{"compound": "HgTlCl3", "space_group": "Pnma", "experiment": "a = 9.16, b = 4.355, c = 14.04 Å (powder X-ray diffraction, on the paper's own axes)", "method": "r2SCAN+rVV10", "a-axis lattice constant [Å]": 8.911, "b-axis length [Å]": 4.275, "lattice constant c [Å]": 14.072}
{"compound": "BiNaCs2Cl6", "space_group": "Fm-3m", "experiment": "volume 31.87 Å³/atom (298 K, diffraction)", "method": "vdW-DF-cx", "volume [A^3/atom]": 32.0}
{"compound": "SrNa2GeS4", "space_group": "R3c", "experiment": "volume 23.15 Å³/atom (296 K, diffraction)", "method": "PBE0", "volume [A^3/atom]": 23.6}
{"compound": "rutile MnF2", "experiment": "shear modulus 31.65 GPa (rutile, 300 K, Hill average of single-crystal constants, pulse ultrasonic), Poisson's ratio 0.341 (rutile, 300 K, Hill average of single-crystal constants, pulse ultrasonic), C11 101.9 GPa (295 K, average of earlier room-temperature measurements), C12 81.6 GPa (rutile, single crystal, ultrasonic light diffraction), C13 72.6 GPa (single crystal, 200 K, ultrasonic velocity)", "method": "B3LYP", "G (polycrystalline average) [GPa]": 30.7, "Young's modulus of a randomly oriented polycrystal [GPa]": 82.4, "isotropic transverse contraction ratio": 0.344, "stiffness matrix element C11 [GPa]": 103, "stiffness matrix element C12 [GPa]": 79.1, "stiffness matrix element C13 [GPa]": 69.5}
{"compound": "BaY2CuO5", "space_group": "Pnma", "experiment": "formation enthalpy -2656 kJ/mol (orthorhombic Pnma, 298 K, dissolution calorimetry)", "method": "r2SCAN meta-GGA", "E_f [eV atom⁻¹]": -2.99}
{"compound": "CuCsS6", "space_group": "P-1", "system": "geometry: r2SCAN-rVV10", "experiment": "band gap 2.2 eV", "method": "an optimally tuned hybrid with spin-orbit coupling", "computed bandgap [eV]": 2.38}
{"compound": "cubic Sc2O3", "space_group": "Ia-3", "experiment": "bulk modulus 198 GPa (single crystal, equation of state)", "method": "optB86b-vdW", "bulk modulus [GPa]": 176}
{"compound": "YbAs", "space_group": "Fm-3m", "experiment": "C44 47 GPa (NaCl structure, single crystal, Brillouin scattering)", "method": "DFT (PBE)", "stiffness matrix element C33 [GPa]": 143, "stiffness matrix element C44 [GPa]": 16.2, "stiffness matrix element C66 [GPa]": 16.2}
{"compound": "spinel CdCr2O4", "space_group": "Fd-3m", "method": "RPBE", "remark": "the highest polar mode's", "Γ-point TO mode frequency [cm^-1]": 539}
{"compound": "half-Heusler PdErSb", "method": "AM05", "volume [A^3/atom]": 22.5}
{"compound": "Heusler GaMnRu2", "space_group": "Fm-3m", "experiment": "a = 5.992 Å (L21, 298 K)", "method": "MS2", "a-axis lattice constant [Å]": 5.913}
{"compound": "Cs-I", "experiment": "C11 2.47 GPa (bcc), C12 2.16 GPa (bcc, C' extrapolated to 4.2 K from 63-78 K data), C44 1.48 GPa (bcc, single crystal, 78 K)", "method": "DFT (PBE)", "remark": "from a calculation that gave no moduli", "stiffness matrix element C11 [GPa]": 2.1, "stiffness matrix element C12 [GPa]": 1.9, "stiffness matrix element C13 [GPa]": 1.9, "stiffness matrix element C33 [GPa]": 2.1, "stiffness matrix element C44 [GPa]": 1.4, "stiffness matrix element C66 [GPa]": 1.4}
{"compound": "joegoldsteinite (Cr2MnS4)", "experiment": "a = 10.07 Å (spinel)", "method": "DFT-LDA", "a-axis lattice constant [Å]": 9.691}
{"compound": "SnP2S6", "space_group": "R3", "system": "geometry: r2SCAN-rVV10", "experiment": "band gap 2.3 eV (layered rhombohedral R3, single crystal, UV-Vis-NIR transmission)", "method": "G₀W₀@r2SCAN, plus r2SCAN's shift by spin-orbit coupling", "computed bandgap [eV]": 2.43}
{"compound": "perovskite CoHoO3", "experiment": "volume 10.27 Å³/atom (diffraction)", "method": "r2SCAN meta-GGA", "volume [A^3/atom]": 10.1}
{"compound": "rutile FeF2", "space_group": "P42/mnm", "experiment": "ordered moment 4.05 μB (for Fe, at a low temperature)", "method": "vdW-DF3-opt2", "spin moment at the Fe site [μB]": 3.29}
{"compound": "FeGe(OH)6", "space_group": "P1", "experiment": "FeGe(OH)6 (tetragonal stottite, P42/n): bulk modulus 78.4 GPa (single crystal, 300 K, high-pressure single-crystal X-ray diffraction)", "method": "r2SCAN+D3", "remark": "D3 may have made this false", "bulk modulus [GPa]": 89}
{"compound": "L12 Ni3Si", "method": "vdW-DF2", "net magnetic moment μ [Bohr magnetons per atom]": 0.00}
{"compound": "zincochromite (Cr2ZnO4)", "experiment": "volume 10.32 Å³/atom (298 K, diffraction)", "method": "rVV10", "volume [A^3/atom]": 10.6}
{"compound": "AlB2-type TiB2", "space_group": "P6/mmm", "experiment": "C33 458.1 GPa (single crystal, 300 K), C44 262.6 GPa (single crystal, 300 K), C66 302.7 GPa (resonant ultrasound spectroscopy)", "method": "r2SCAN+rVV10", "stiffness matrix element C33 [GPa]": 468, "stiffness matrix element C44 [GPa]": 270, "stiffness matrix element C66 [GPa]": 307}
{"compound": "Hf2InC MAX phase", "space_group": "P63/mmc", "experiment": "Debye temperature 330 K (211 MAX phase, calorimetric)", "method": "revPBE+D3", "speed of sound for longitudinal waves [km/s]": 4.89, "transverse sound speed cT [km/s]": 2.98, "Debye temperature θD [K]": 379}
{"compound": "KBO2", "space_group": "R-3c", "experiment": "volume 14.37 Å³/atom (diffraction)", "method": "rVV10", "volume [A^3/atom]": 14.1}
{"compound": "zinc-blende ZnS", "space_group": "F-43m", "system": "on the r2SCAN structure", "experiment": "refractive index 2.4 (β); ZnS (wurtzite, P63mc): size of the birefringence 0.004 (single crystal, at 1400 nm)", "method": "r2SCAN with independent particles and r2SCAN's gap, at 589 nm", "index of refraction": 2.50, "birefringence": 0.000}
{"compound": "monoclinic MnBiO3", "space_group": "C2/c", "experiment": "a = 9.569, b = 5.602, c = 9.879 Å (single crystal, 4.8 K, single-crystal X-ray diffraction, on the paper's own axes)", "method": "PBE+U", "a-axis lattice constant [Å]": 9.743, "b-axis length [Å]": 5.734, "lattice constant c [Å]": 10.040, "crystallographic angle β [°]": 111.34}
{"compound": "B1 KCl", "experiment": "static permittivity 4.84 (tabulated)", "method": "HSE06+D3", "εs": 4.6}
{"compound": "In2La2BaSe7", "space_group": "Pbam", "system": "geometry: r2SCAN-rVV10", "method": "DD-RSH-CAM with spin-orbit coupling", "computed direct band gap [eV]": 1.68}
{"compound": "Fe2GeO4", "space_group": "Fd-3m", "method": "DFT (PBEsol)", "remark": "in its own antiferromagnetic order", "net magnetic moment μ [Bohr magnetons per atom]": 0.00}
{"compound": "AgVO8I2", "space_group": "Pccn", "method": "r2SCAN+D4", "E_f [eV atom⁻¹]": -0.96}
{"compound": "gillespite (FeBaSi4O10)", "method": "BLYP", "computed bandgap [eV]": 1.16}
{"compound": "francisite (BiCu3O8Se2Cl)", "experiment": "a = 6.354, b = 9.63, c = 7.22 Å (diffraction, on the paper's own axes)", "method": "r2SCAN+D4", "a-axis lattice constant [Å]": 6.303, "b-axis length [Å]": 9.631, "lattice constant c [Å]": 7.211}
{"compound": "triclinic Mo2Ag2O7", "method": "RPBE", "remark": "it relaxed far from the starting structure; of the electrons alone, at long wavelengths", "index of refraction": 1.69, "birefringence": 0.332}
{"compound": "BaFe12O19", "space_group": "P63/mmc", "experiment": "saturation moment per atom 0.616 μB (M-type magnetoplumbite)", "method": "PBE0", "net magnetic moment μ [Bohr magnetons per atom]": 0.62}